First-principles data

Crystal & Symmetry & System & Method & Volume [Å³ per atom] & expt. \\
\hline
NiMnCl$_6$ & P-31m, trigonal & - & vdW-DF-cx & 21 & - \\
niobium digermanide & I4/mmm, tetragonal & under biaxial strain of +0.75% in the (001) plane & DFT-r2SCAN & 16 & - \\
n = 3 Ruddlesden–Popper Ti$_3$Sr$_4$O$_{10}$ & - & under 9 GPa & rigid-ion Morse (force field) & 12 & - \\
W$_3$ZrSi$_2$ & Fmm2, orthorhombic & - & SOGGA11 & 16 & - \\
C10H10Cl2HgN6O2 & P-1 & at 1 GPa & r²SCAN+rVV10+SOC & 10 & C10H10Cl2HgN6O2 (P-1) at ambient pressure: volume = 11.54 Å³/atom (298 K, diffraction) \\
CdZnSr$_4$Si$_4$O$_2$S$_{12}$ & P-4, tetragonal & - & DFT-HSE06 & 23 & - \\
CuNb13O33 & C2/m & +4.5% biaxial strain in the (100) plane & DFT-HSE06 & 15 & unstrained CuNb13O33 (C2/m): volume = 14.04 Å³/atom (294 K, diffraction) \\
MoTlOF2 & P4/mmm & Pmmm order & PET-OMat-S (machine-learned potential) & 16 & - \\